Computed values

Crystal & Space group & observed & Method & Remark & Result \\
\hline
Be2CdPbSe4 & I-4 & - & PET-OMat-S (machine-learned potential) & - & c44 16.73 GPa; Poisson's ratio (Voigt–Reuss–Hill average) 0.432; polycrystalline longitudinal sound velocity 3.219 km s⁻¹; transverse wave speed cT in a polycrystalline solid 1.116 km s⁻¹; elastic Debye temperature θD 130.3 K \\
Sc2InY3N6 & P-3m1 & - & PET-OMAD-S+D3(BJ) (machine-learned potential) & - & c44 112.0 GPa; Poisson's ratio (Voigt–Reuss–Hill average) 0.234; polycrystalline longitudinal sound velocity 7.496 km s⁻¹; transverse wave speed cT in a polycrystalline solid 4.419 km s⁻¹; elastic Debye temperature θD 626.3 K \\
HfV5Sn2 & P-4m2 & - & PET-OMat-S (machine-learned potential) & - & c44 2.90 GPa; Poisson's ratio (Voigt–Reuss–Hill average) 0.423 \\
lithium azide & R-3m & - & PET-OMat-S (machine-learned potential) & doubtful: the cell is unstable against strain in DFT & c44 7.69 GPa; Poisson's ratio (Voigt–Reuss–Hill average) 0.295; polycrystalline longitudinal sound velocity 5.449 km s⁻¹; transverse wave speed cT in a polycrystalline solid 2.941 km s⁻¹; elastic Debye temperature θD 436.0 K \\
InYScAl & F-43m & - & HISS & - & c44 65.80 GPa; Poisson's ratio (Voigt–Reuss–Hill average) 0.305 \\
Zr2SnSe3Te3 & P3m1 & - & r2SCAN+rVV10 & - & c44 7.36 GPa; Poisson's ratio (Voigt–Reuss–Hill average) 0.263 \\
NbCoSi & P-62m & - & MACE-MPA-0 (machine-learned potential) & - & c44 171.5 GPa; Poisson's ratio (Voigt–Reuss–Hill average) 0.291; polycrystalline longitudinal sound velocity 6.991 km s⁻¹; transverse wave speed cT in a polycrystalline solid 3.795 km s⁻¹; elastic Debye temperature θD 530.3 K \\
K2RhO2F & P-3m1 & - & SevenNet-0 (machine-learned potential) & - & c44 27.50 GPa; Poisson's ratio (Voigt–Reuss–Hill average) 0.303; polycrystalline longitudinal sound velocity 5.144 km s⁻¹; transverse wave speed cT in a polycrystalline solid 2.737 km s⁻¹; elastic Debye temperature θD 371.7 K \\
Na2ScInBr6 & R3 & - & PET-MAD-S 1.6 (machine-learned potential) & - & c44 8.83 GPa; Poisson's ratio (Voigt–Reuss–Hill average) 0.329; polycrystalline longitudinal sound velocity 2.711 km s⁻¹; transverse wave speed cT in a polycrystalline solid 1.370 km s⁻¹; elastic Debye temperature θD 144.5 K \\
rhombohedral Bi & R-3m & C44 = 11.2 GPa (trigonal, single crystal, 298 K, adiabatic), Poisson's ratio = 0.33 (polycrystal, 295 K), longitudinal speed of sound = 2200 m/s (polycrystal), transverse speed of sound = 1.1 km/s (polycrystal, 293 K), Debye temperature = 119 K (rhombohedral) & PET-OMAD-S (machine-learned potential) & - & c44 16.79 GPa; Poisson's ratio (Voigt–Reuss–Hill average) 0.316; polycrystalline longitudinal sound velocity 2.300 km s⁻¹; transverse wave speed cT in a polycrystalline solid 1.193 km s⁻¹; elastic Debye temperature θD 122.2 K \\
Ta4CuGa & I422 & - & PET-OMat-S (machine-learned potential) & - & c44 95.63 GPa; Poisson's ratio (Voigt–Reuss–Hill average) 0.290; polycrystalline longitudinal sound velocity 4.669 km s⁻¹; transverse wave speed cT in a polycrystalline solid 2.540 km s⁻¹; elastic Debye temperature θD 330.7 K \\
hafnium titanate & I41/amd & - & PET-OMAD-S (machine-learned potential) & - & c44 22.57 GPa; Poisson's ratio (Voigt–Reuss–Hill average) 0.387; polycrystalline longitudinal sound velocity 6.298 km s⁻¹; transverse wave speed cT in a polycrystalline solid 2.700 km s⁻¹; elastic Debye temperature θD 397.1 K \\